DFT results

Crystal, Symmetry, System, measured, Functional, Remark, Result
Rh5Al3, Cmmm, -, -, r2SCAN+SOC, -, density of states within about 0.2 eV of the Fermi energy 0.547 states/eV per atom
Al2InP3, P6322, (10-10) in-plane biaxial strain of -2.4%, -, HSE06, -, density of states within about 0.4 eV of the Fermi energy 0.210 states/eV per atom; energy difference ΔE with respect to the unstrained lattice 12.15 meV per atom; mean biaxial stress (tension positive) -4.768 GPa
La2Fe2O3S2, I4/mmm, -, "ordered moment = 3.3 μB (anti-Sr2MnO2Mn2Sb2 type, tetragonal, for Fe, 1.8 K, neutron powder diffraction)", PBEsol, -, density of states within about 0.2 eV of the Fermi energy 0.536 states/eV per atom; spin polarization P close to the Fermi level -17.40 %; maximum local spin moment 2.833 μB
K6B2As3P, P1, -, -, PBEsol, -, formation energy per atom -0.33 eV/atom
TaRhAuMn, I-4m2, lattice parameters set to TaRhNiMn values, -, MACE-MPA-0 (machine-learned potential), -, highest Gamma-point phonon wavenumber of the calculated cell 260.0 cm-1
TiWCN, I41md, -, -, vdW-DF2, -, mean atomic volume 10.8 A^3/atom
ZnNi2Ga, P4/mmm, -, -, LAK, -, density of states within about 0.2 eV of the Fermi energy 0.497 states/eV per atom; avg. Fermi velocity vF 5.016 10⁵ m/s
Ta3Sn2PbSe6, P-62m, -, -, r2SCAN, -, density of states within about 0.4 eV of the Fermi energy 0.407 states/eV per atom; highest Gamma-point phonon wavenumber of the calculated cell 276.6 cm-1; excess enthalpy over a mechanical mixture of P-6m2 TaSnSe2 and P-6m2 TaPbSe2 2.017 meV per atom
MgZnSi, P-62m, -, -, PBEsol, -, bulk resistivity at room temperature 13.0 μΩ·cm
Ga2Al3P3N2, R3m, -, -, HSE06, -, mean atomic volume 16.3 A^3/atom
Ca6ZrS8, Fm-3m, -, -, AM05, -, formation energy per atom -1.98 eV/atom
Hg2AlGa3Se4, Cm, -, -, PBEsol, "doubtful: the cells may differ in a second way, such as a distortion that only some of them made, so their differences needn't come from the stated change", mean nearest-neighbor separation 2.609 angstrom
SrCu3O4, Cmmm, -1.5% uniaxial strain along [010], -, r2SCAN, -, unit-cell edge length a 5.499 angstrom; length of lattice vector b 10.75 angstrom; c lattice constant 3.572 angstrom; volumetric mass density 5.381 g/cm3; mean nearest-neighbor separation 2.007 angstrom; minimum first-shell distance around Sr 2.634 angstrom
TiSn5In2O2, I4/mmm, -, -, PBEsol, -, theoretical energy gap 0.00 eV
Sr2CaSnTe2Se2, P2/m, +3.6% shear strain between [001] and [010], -, HSE12, -, theoretical energy gap 2.47 eV
VMo3Ga2C2, P3m1, -, -, PBEsol, -, mean atomic volume 12.6 A^3/atom
HfZrTiN3, P-6m2, -, -, PBEsol, -, mean atomic volume 10.9 A^3/atom
RbVCl6, F-43m, -, -, EV93, -, theoretical energy gap 1.07 eV
tetragonal yttrium orthoniobate, I41/a, -, -, BEEF-vdW, -, formation energy per atom -3.27 eV/atom
HfZr4Ga, P4/mmm, -, -, PBEsol, doubtful, "bare c-axis plasma frequency ωp,c 3.047 eV"
Cs2Na3LiSbAs, Pm, -, -, HSE06, -, theoretical smallest direct gap 0.927 eV
Zr5Te, Cmmm, under an applied pressure of 8 GPa, -, MACE-MPA-0 (machine-learned potential), without LO-TO splitting, highest phonon wavenumber at q = 0 (without LO–TO splitting) 181 cm-1
In4HfO8, C2/m, -, -, r2SCAN, -, mean atomic volume 14.7 A^3/atom
CrNb2CN2, Immm, -, -, PET-OMat-S (machine-learned potential), -, VRH shear modulus G 101.3 GPa; VRH Young's modulus 266.4 GPa; Poisson's ratio (Hill) 0.315; longitudinal wave velocity of the polycrystalline aggregate 7.189 km s⁻¹; vt (polycrystal) 3.738 km s⁻¹; Debye temperature derived from elastic moduli 566.8 K
1T-silicon ditelluride, P-3m1, "uniaxial ε_[11-20] = +2%, ε⊥ = 0", -, r2SCAN+D3(BJ), without LO-TO splitting, highest phonon wavenumber at q = 0 (without LO–TO splitting) 331 cm-1
Zn2Ga2O5, R3m, (10-10) in-plane biaxial strain of +3%, -, r2SCAN, -, energy difference ΔE with respect to the unstrained lattice 13.95 meV per atom; mean biaxial stress (tension positive) 6.801 GPa
ReB2-type ruthenium diboride, -, +2% [0001] uniaxial strain, -, HSE06, doubtful, energy difference ΔE with respect to the unstrained lattice 9.303 meV per atom
Mg4SSe2Te, P-4m2, -, -, LDA, -, electron effective mass 0.19 mₑ
potassium hexafluorotantalate(V), Fm-3m, -, -, HSE06, -, mean atomic volume 23.9 A^3/atom
chalcopyrite zinc tin diarsenide, I-42d, "uniaxial ε_[001] = -2.4%, ε⊥ = 0", "unstrained ZnSnAs2 (I-42d): band gap = 0.7 eV (polycrystal, thermal gap from Arrhenius slope of high-temperature conductivity)", HSE06, -, theoretical energy gap 0.72 eV
Ba3In4O9, R-3, -, -, r2SCAN+rVV10, doubtful, direction-averaged hole mass mh (harmonic mean) 1.296 mₑ
InAlBAs3, Pmn21, -, -, HSE03, -, theoretical smallest direct gap 0.894 eV